At the GFN1-xTB (tight binding) level, B1 lead(II) selenide shows a mean atomic volume of 26.0 Å3/atom. In experiments on it, the volume is 28.67 Å³/atom (298 K, diffraction).